{"formula": "WMoO6", "sg": "Pm", "case": "Ta substituting for W, 1 in 4", "xc": "LDA", "computed max. energy gap near EF [eV]": 1.310, "computed E_gap (HOMO-LUMO) [eV]": 0.000}
{"formula": "Si2CGe(11-20) slab", "sg": "P3m1, No. 156", "case": "5.2 Å thick", "xc": "PBEsol", "surface energy γ [J m-2]": 0.75}
{"formula": "RhCo(11-20) slab", "sg": "P-6m2, No. 187", "case": "7.8 Å thick", "xc": "PBE", "remark": "doubtful: it includes the strain energy of another functional's geometry", "surface energy γ [J m-2]": 2.57}
{"formula": "Cr3FeO6", "sg": "R3, No. 146", "case": "neutral lithium interstitial, 40 atoms per supercell", "xc": "PBE", "cell spin magnetic moment [μ_B]": 7, "highest spin moment of any atom [μ_B]": 3.725}
{"formula": "TiVO4", "sg": "I-4m2, No. 119", "xc": "PBE", "lattice parameter a [angstrom]": 3.767, "c [angstrom]": 9.564, "mass per unit volume [g/cm^3]": 3.984, "mean nearest-neighbour distance [angstrom]": 1.927, "mean separation ⟨d⟩ between vanadium and its 6 closest neighbors [angstrom]": 1.930}
{"formula": "Ti2MnB6", "sg": "R-3m, No. 166", "xc": "PBE", "bulk modulus [GPa]": 230}
{"formula": "Ga5P4As", "sg": "Cm, No. 8", "experimental value": "Ga5P4As (alloy, F-43m): band gap = 2.2 eV (300 K)", "xc": "PBE0@PBE", "computed energy gap [eV]": 2.70}
{"formula": "B2NP(11-20) slab", "sg": "R3m, No. 160", "case": "7.2 Å thick", "xc": "PBEsol", "EA [eV]": 4.92}
{"formula": "CdZnSe2(11-20) slab", "sg": "P3m1, No. 156", "case": "4.1 Å thick", "xc": "HSE06@PBE", "valence band maximum below the vacuum level [eV]": 6.62}
{"formula": "clinopyroxene MgGeO3", "sg": "C2/c", "case": "(001) surface, 10.3 Å film", "xc": "PBE", "mean nearest-neighbour distance [angstrom]": 1.818, "extent of the slab's atomic coordinates along the surface normal [angstrom]": 9.127, "smallest interatomic separation [angstrom]": 1.724}
{"formula": "TiTaSi4(010) slab", "sg": "P2/c, No. 13", "case": "8.6 Å thick", "xc": "r²SCAN", "WF [eV]": 4.17}
{"formula": "2H-carborundum", "case": "gallium substituting for silicon, (0001)-oriented, in-plane biaxial strain of -0.75%, 1 of 18 sites doped", "experimental value": "undoped SiC (2H, P63mc): band gap = 3.2 eV", "xc": "PBEsol", "computed max. energy gap near EF [eV]": 1.944, "computed E_gap (HOMO-LUMO) [eV]": 0.000}
{"formula": "LiCa4GaAs4", "sg": "Cm, No. 8", "xc": "HSE06@PBE", "computed energy gap [eV]": 0.80}
{"formula": "Hf2Ti2CN3", "sg": "Pmm2, No. 25", "xc": "PBE", "lattice parameter a [angstrom]": 3.137, "unit-cell parameter b [angstrom]": 4.458, "c [angstrom]": 6.255}
{"formula": "Mg2SiGeN4", "sg": "Pc", "xc": "HSE06@PBE", "computed energy gap [eV]": 4.86}
{"formula": "WTiC2", "case": "(11-20) slab, thickness ≈ 8 Å, indexed as {110} in the underlying cubic cell, Zr substituted for the outermost Ti", "xc": "PBE", "density of states within about 0.2 eV of the Fermi energy [states/eV per atom]": 0.466}